## MgTiPdIn intermetallic [F-43m, #216]
LDA results
N(E) within ~0.2 eV of E_F: 0.554 states/eV per atom
mean carrier speed at the Fermi energy: 3.694 10⁵ m/s

## ruthenium oxide RuO₂ [P4₂/mnm, #136], +2% biaxial strain in the (110) plane
LDA results
N(E) within ~0.2 eV of E_F: 0.604 states/eV per atom
E_strain: 17.49 meV/atom
avg. in-plane stress (+ = tension): 13.79 GPa

## Ra₂ZnTeO₆ [Fm-3m, #225]
GGA-PBEsol results
formation energy from the elements: -2.01 eV per atom

## Ba₂Co₂Zn intermetallic [R-3m, #166]
LDA results
total magnetic moment per atom: 0.39 Bohr magnetons per atom

## AlBN2 [Pmc21]
HSE06+BSE results
E_B of the lowest-lying direct exciton: 0.425 eV
first bright exciton energy E_X: 5.617 eV
refractive index at λ = 589 nm from the Bethe–Salpeter equation: 2.247

## Na₂YKI₅Br [P1, #1]
r²SCAN results
conduction-band effective mass: 2.40 mₑ

## ZrTi5O6 [P-62m]
GGA-PBEsol results
elastic stiffness coefficient c33: 425.2 GPa
elastic stiffness coefficient c44: 146.8 GPa
max. Γ phonon freq. (computed cell): 596.2 1/cm
formation energy referenced to the P-62m phases of TiO and ZrO: 25.78 meV/atom
VRH Poisson's ratio: 0.250
aggregate compressional wave velocity V_P: 8.541 km s⁻¹

## potassium lutetium niobium oxide KLu₂NbO₆ [R3, #146]
SOGGA results
average electronic part of the relative permittivity: 4.285
mean long-wavelength refractive index: 2.070
refractive index difference n_e − n_o: -0.059

## CaCu intermetallic [Cmcm, #63]
r²SCAN-L results
atomic volume: 23.6 Å³ per atom

## YFeB2O6 [R-3]
GGA-PBEsol results
remark: not the ground state; without LO-TO splitting
highest-frequency Γ mode without LO–TO splitting: 1211 1/cm

## Ti2Pt2S3Se5 [Pm]
rVV10 results
atomic volume: 21.5 Å³ per atom

## Rb3CuI2 [Immm]
PET-MAD-S 1.6 (machine-learned potential) results
remark: without LO-TO splitting
highest-frequency Γ mode without LO–TO splitting: 85 1/cm

## CdGeP₂ chalcopyrite
GGA-PBEsol results
atomic volume: 22.1 Å³ per atom
expt.: volume = 22.15 Å³/atom (diffraction)

## Zr₄TiIn intermetallic [P4/mmm, #123]
GGA-PBEsol results
remark: without LO-TO splitting
highest-frequency Γ mode without LO–TO splitting: 227 1/cm

## orthorhombic SrCuO₂, -3% biaxial strain in the (010) plane, other dimensions held
GGA-PBEsol results
remark: without LO-TO splitting
highest-frequency Γ mode without LO–TO splitting: 647 1/cm
expt.: unstrained SrCuO2 (Cmcm): highest zone-centre phonon = 580 cm⁻¹ (single crystal, polarized far-infrared reflectivity fit)

## ZrWS2Te2 [P3m1], on the lattice of TiWS2Te2
HSE results
N(E) within ~0.2 eV of E_F: 0.314 states/eV per atom

## barium yttrium oxide Ba₂Y₂O₅ [C2/m, #12], -4.5% uniaxial strain along [100]
r²SCAN+D3(BJ)-ATM results
calculated minimum direct band gap: 3.271 eV

## ZnSnN2 [R-3m]
GGA-PBEsol results
atomic volume: 11.2 Å³ per atom

## Ga₄BAs₄Sb [R3m, #160]
GGA-PBEsol results
Voigt–Reuss–Hill shear modulus: 39.40 GPa
Hill-averaged Young's modulus: 99.50 GPa
elastic stiffness coefficient c11: 119.7 GPa
elastic stiffness coefficient c12: 46.15 GPa
elastic stiffness coefficient c13: 36.12 GPa
elastic stiffness coefficient c33: 154.9 GPa

## Mg₂Zn₄S₅Se [P3m1, #156]
GGA-PBEsol results
static dielectric constant ε_0: 8.5

## ZrNiCuSi2 [I-4m2]
LDA results
N(E) within ~0.2 eV of E_F: 0.269 states/eV per atom

## La₅Ag intermetallic [P4/mmm, #123], +1% biaxial strain in the (110) plane
r²SCAN+rVV10 results
N(E) within ~0.2 eV of E_F: 1.335 states/eV per atom
E_strain: 0.971 meV/atom
avg. in-plane stress (+ = tension): 0.380 GPa

## HgMn3S2Te2 [Cm]
LDA results
total magnetic moment per atom: 0.00 Bohr magnetons per atom

## yttrium tungsten nitride YWN₃ [Pm, #6], +2.4% biaxial strain in the (001) plane, other dimensions held
HSE results
calculated minimum direct band gap: 1.773 eV